Calculated properties

Compound & Space group & System & experiment & Theory & Remark & Result \\
\hline
monoclinic dicopper tin trisulfide & - & -2.4% uniaxial strain along [010] & - & HSE06 & - & calculated energy band gap 0.6 eV \\
LaScAlN3 & P3m1 & on the lattice of YScAlN3 & - & PBEsol & - & density of states within about 0.2 eV of the Fermi energy 0.089 states/eV per atom \\
HfTi$_3$O$_8$ & C2/m, #12 & - & - & r2SCAN & doubtful & effective mass of electrons 0.99 mₑ \\
Y$_3$Sc$_2$GaN$_6$ & P3m1, #156 & - & - & PBE & - & m$_h$* (harmonic average over directions) 0.557 mₑ \\
ZrSnSSe$_3$ & P3m1, #156 & +2.4% biaxial strain in the (0001) plane, other dimensions held & - & PBEsol & - & effective mass of electrons 0.44 mₑ \\
Na2TaNbO6 & R3 & - & - & r2SCAN & without LO-TO splitting & highest-frequency Γ mode without LO–TO splitting 796 cm^-1 \\
Lu$_2$ScAlO$_6$ & I4/m, #87 & - & - & PBEsol & - & mean atomic volume 11 Å3/atom \\
SrPbTe$_2$ & R$\bar{3}$m, #166 & - & - & SevenNet-0 (machine-learned potential) & - & E$_f$ -1.1 eV per atom \\
Ag2ZnGeS4 & I-4 & +1.5% biaxial strain in the (001) plane & unstrained Ag2ZnGeS4 (tetragonal): density = 4.6799 g/cm³ (calculated from X-ray cell) & LDA & - & cell parameter a 5.644 Å; c-axis lattice parameter 10.19 Å; crystallographic density D$_x$ 4.932 g/cm3; mean NN distance 2.305 Å; minimum first-shell distance around Ag 2.463 Å; longest Ag–X distance (X = first-shell neighbor) 2.493 Å \\
beta-manganese dioxide & P4$_2$/mnm, #136 & -1.5% biaxial strain in the (001) plane & - & LDA & - & magnetic moment per atom 0.0 μB/atom \\
rutile GeO2 & P42/mnm & +0.5% biaxial strain in the (001) plane & unstrained GeO2 (P42/mnm): electronic permittivity = 4.4 (along c); unstrained GeO2 (tetragonal, rutile, P42/mnm): refractive index = 2.05 & PBE & doubtful & average high-frequency dielectric constant 4.587; orientationally averaged refractive index in the long-wavelength limit 2.142 \\
BeSc$_2$P$_2$Se & P$\bar{6}$m2, #187 & - & - & PBE & - & cell parameter a 3.945 Å; c-axis lattice parameter 9.988 Å; crystallographic density D$_x$ 2.958 g/cm3; mean NN distance 2.336 Å \\